Computed values

We ran HSE on MgLuZn intermetallic (space group P6̄2m) and found that its V/N is 22.0 Å3/atom.

We ran r²SCAN on TiAg₂In intermetallic (space group P4mm) and found that its V/N is 18.2 Å3/atom.

When NiCu2Sn2 (space group P-6m2) is calculated with MACE-MPA-0 (machine-learned potential), the V/N is 16.7 Å3/atom.

We ran HSE on BaSi2 (space group P6/mmm) (-0.5% uniaxial strain along [11-20]) and found that its V/N is 24.8 Å3/atom. As measured, unstrained BaSi2 (P6/mmm) has a volume of 26.87 Å³/atom (diffraction).

When AlGa₂N₂Sb (space group Cm) is calculated with HSE, the V/N is 15.2 Å3/atom.

When La₂Ni₂Al intermetallic (space group Immm) is calculated with r²SCAN, the V/N is 20.9 Å3/atom.

When niobium ruthenium nitride (NbRuN₂) (space group Pmc2₁) is calculated with GGA-PBEsol, the V/N is 11.5 Å3/atom.

We ran r²SCAN on InGa5B2As8 (space group R3m) and found that its V/N is 21.2 Å3/atom.